DFT results

Compound; Symmetry; System; Method; Remark; Result; experiment
MnHfO3; R3c; gap: HSE06, wavelength: 589, thickness: 500; an independent-particle absorption spectrum (r2SCAN+U, shifted to HSE06's gap); -; "computed offset of the absorption edge above Eg 0.35 eV; refractive index at 589 nm 2.07; birefringence (λ = 589 nm) 0.039"; -
Ti3Ru6AlSi2; Immm; (010) surface; r2SCAN; -; surface formation energy 2.57 J m-2; -
Sc3N2S; P6_3/mmc; -; r2SCAN; -; "crystal elongation from the Wulff construction 1.19; equilibrium morphology flatness 1; percentage of total facet area from the dominant form in the equilibrium morphology 35 %; ⟨γ⟩_Wulff 1.62 J m-2; 5 nm particle formation energy -1.971 eV/atom; sphericity of the equilibrium crystal shape 0.96"; -
spinel LiTi2O4; Fd-3m; -; r2SCAN; the magnetic order is undecided; "highest magnetic moment on any atom 0.20 Bohr magnetons; saturation magnetic polarisation Js 0.09 T; absolute value of the spin polarization at EF 23 %; energy advantage of parallel spin alignment over the best alternative arrangement 4 meV per magnetic atom"; -
L12 NbRh3; -; -; r2SCAN; -; mean energy for a set of vacant lattice sites 2.60 eV; -
CuAl2Cr3S8; R3m; (11-20) surface; r2SCAN; -; r2SCAN-calculated energy of nondissociative adsorption of H2 -0.18 eV; -
Ca5CdWO6F6; P1; (101) surface; r2SCAN; -; surface formation energy 0.79 J m-2; -
SnSiF6; R-3; -; r2SCAN+rVV10; -; atomic volume 12.9 Å^3/atom; -
Mg2VB5; R-3m; -; r2SCAN; -; atomic volume 9.5 Å^3/atom; -
RbLi2Bi; Pmmn; -; r2SCAN+rVV10; -; atomic volume 30.6 Å^3/atom; -
chalcopyrite silver aluminum disulfide; -; -; evGW0 from r2SCAN; -; Eg^dir (evGW₀) 3.67 eV; band gap 3.13 eV (single crystal, room-temperature gap)
2H-aluminium phosphide; -; point defect Si(P); r2SCAN+rVV10, against HSE06's band edges; -; "dopant acceptor ionisation energy from the valence-band edge 0.77 eV; depth of the deepest CTL from the closest band edge 0.77 eV"; -